Computed values

PBE predicts that orthorhombic ordered Ta0.5Nb0.5VO5 in Amm2 (biaxial ε_∥ = +3%, (001) plane) has an average volume per atom of 17 Å³ per atom. r²SCAN predicts that Ta5NbC3 in Cm (-3% biaxial strain in the (100) plane) has an average volume per atom of 13 Å³ per atom. r²SCAN predicts that monoclinic PdPt2Co3O6 in C2/m (under 16 GPa) has an average volume per atom of 10 Å³ per atom. PBE predicts that rhombohedral ordered In0.2Ga0.2Al0.6N in R3m (biaxial ε_∥ = +1%, (0001) plane) has an average volume per atom of 12 Å³ per atom. PW91 gives TaW in Cmmm an average volume per atom of 17 Å³ per atom. PET-OMat-S (machine-learned potential) gives cubic Na2YAuCl6 in Fm-3m an average volume per atom of 30 Å³ per atom. In experiments on unstrained TiSe2 (P-3m1), the volume is 21.80 Å³/atom (diffraction). PBE+D3(BJ) gives 1T-titanium(IV) selenide (biaxial ε_∥ = +1%, (0001) plane) an average volume per atom of 21 Å³ per atom. LDA gives ScInN2 in R-3m an average volume per atom of 12 Å³ per atom. SevenNet-l3i5 (machine-learned potential) gives cubic CsRbO in F-43m (biaxial ε_∥ = -1%, (001) plane) an average volume per atom of 29 Å³ per atom. In experiments on GaP (F-43m), the volume is 20.24 Å³/atom (diffraction). PBE predicts that zinc-blende GaP in F-43m has an average volume per atom of 21 Å³ per atom. Experimentally, CsSb (P212121) has a volume of 46.16 Å³/atom (diffraction). PBEsol gives hexagonal cesium monoantimonide in P6_3/mmc an average volume per atom of 68 Å³ per atom. PBE+D3(BJ) predicts that RbCaBr3 in Pm-3m has an average volume per atom of 36 Å³ per atom. MACE-MPA-0 (machine-learned potential) gives cubic CuCo4AlSe8 in F-43m (under uniaxial strain of -1% in the [111] direction) an average volume per atom of 18 Å³ per atom. PBEsol gives orthorhombic Hf2ZrTaO8 in Amm2 (under uniaxial strain of -4.5% in the [010] direction) an average volume per atom of 11 Å³ per atom. AM05 predicts that trigonal ordered HgS0.5Te0.5 in P3m1 (biaxial ε_∥ = -2%, (0001) plane) has an average volume per atom of 30 Å³ per atom. LDA gives Hf2SSe3 in P3m1 an average volume per atom of 23 Å³ per atom. PBEsol predicts that orthorhombic Ag4AuCuSn2 in Amm2 has an average volume per atom of 18 Å³ per atom. Experimentally, Be (P63/mmc) has a volume of 8.11 Å³/atom (diffraction). PET-OMat-S (machine-learned potential) gives tetragonal beryllium in P4_2/mnm an average volume per atom of 8 Å³ per atom. PBEsol gives monoclinic HfTi2VO8 in Pm (under uniaxial strain of +1.6% in the [100] direction) an average volume per atom of 11 Å³ per atom. r2SCAN+rVV10 predicts that TaW2N3 in P-6m2 (+2% biaxial strain in the (0001) plane) has an average volume per atom of 11 Å³ per atom. PBE+U gives hexagonal Sr4Co3F14 in P-62m an average volume per atom of 14 Å³ per atom. PBE gives orthorhombic ordered BaZr0.5Ti0.5O3 in Amm2 an average volume per atom of 14 Å³ per atom. LDA gives GeBi2Sb2Te7 in P-3m1 (-1.5% uniaxial strain along [11-20]) an average volume per atom of 31 Å³ per atom. r²SCAN gives orthorhombic ordered CsTlBr1.5Cl1.5 in Fmm2 an average volume per atom of 37 Å³ per atom.